First-principles data

Crystal & Space group & Case & Theory & Remark & Average volume per atom [Å3/atom] & expt. \\
\hline
L12 NbCo3 & Pm-3m & - & MACE-MPA-0 (machine-learned potential) & - & 12 & - \\
monoclinic GaAl$_{5}$Sb$_{6}$ & Cm & - & r²SCAN & - & 29 & - \\
monoclinic MnBiS$_{3}$ & C2/m & - & rev-vdW-DF2 & - & 22 & - \\
orthorhombic AlCoPtNi & Pmmm & - & PBEsol & - & 12 & - \\
tetragonal GeSi$_{2}$ & I-4m2 & -1% axial strain in the [001] direction & PET-OMAD-S (machine-learned potential) & - & 21 & - \\
β-gallium(III) selenide & Cc & - & PBE & - & 27 & volume = 24.56 Å³/atom (diffraction) \\
monoclinic Al$_{4}$NPAs$_{2}$ & Cm & - & r²SCAN & - & 19 & - \\
CsHfF3 & Pm-3m & - & PBE & - & 18 & - \\
YAuO3 & R32 & - & PBEsol & - & 14 & - \\
tetragonal Cs$_{2}$LiAlI$_{6}$ & P4/mmm & - & PBE & - & 42 & - \\
cubic GaHg & P2$_{1}$3 & -1% axial strain in the [001] direction & PBE & - & 23 & - \\
ilmenite CoMnO$_{3}$ & - & under biaxial strain of -0.8% in the (0001) plane & MACE-MPA-0 (machine-learned potential) & not the ground state & 10 & - \\
Ti5CN4 & R-3m & +2% biaxial strain in the (0001) plane & PET-OMAD-S (machine-learned potential) & - & 10 & - \\
tetragonal W$_{2}$Ga$_{3}$ & P4/m & - & PBE & - & 16 & - \\
Zn2SeTe & P3m1 & - & PET-MAD-S 1.6 (machine-learned potential) & - & 26 & - \\
rhombohedral GaIn$_{3}$O$_{6}$ & R3 & - & LDA & - & 12 & - \\
monoclinic GeSn$_{3}$S$_{5}$Se$_{3}$ & Pm & under biaxial strain of +0.8% in the (001) plane & PBE+D3(BJ) & - & 23 & - \\
thiospinel tricobalt tetrasulfide & - & under biaxial strain of +2.25% in the (001) plane & RPBE & - & 15 & unstrained Co3S4 (Fd-3m): volume = 14.91 Å³/atom (diffraction) \\
hexagonal K$_{6}$CoO$_{4}$ & P6$_{3}$mc & - & PBE+U & - & 19 & - \\
half-Heusler MnPtSb & - & - & r²SCAN & - & 20 & volume = 19.96 Å³/atom (diffraction) \\
tetragonal PbSnSeTe & P4/mmm & +1.5% axial strain in the [100] direction & AM05 & - & 30 & - \\
monoclinic Li$_{4}$GeCO$_{6}$ & C2 & at 16 GPa & PBEsol & - & 8 & - \\
cubic Ag$_{2}$Cu$_{3}$Se$_{4}$ & P-43m & under biaxial strain of +0.8% in the (001) plane & LDA & - & 21 & - \\
orthorhombic niobium pentoxide & Cmmm & - & SevenNet-l3i5 (machine-learned potential) & - & 14 & Nb2O5 (C2/c): volume = 11.91 Å³/atom (diffraction) \\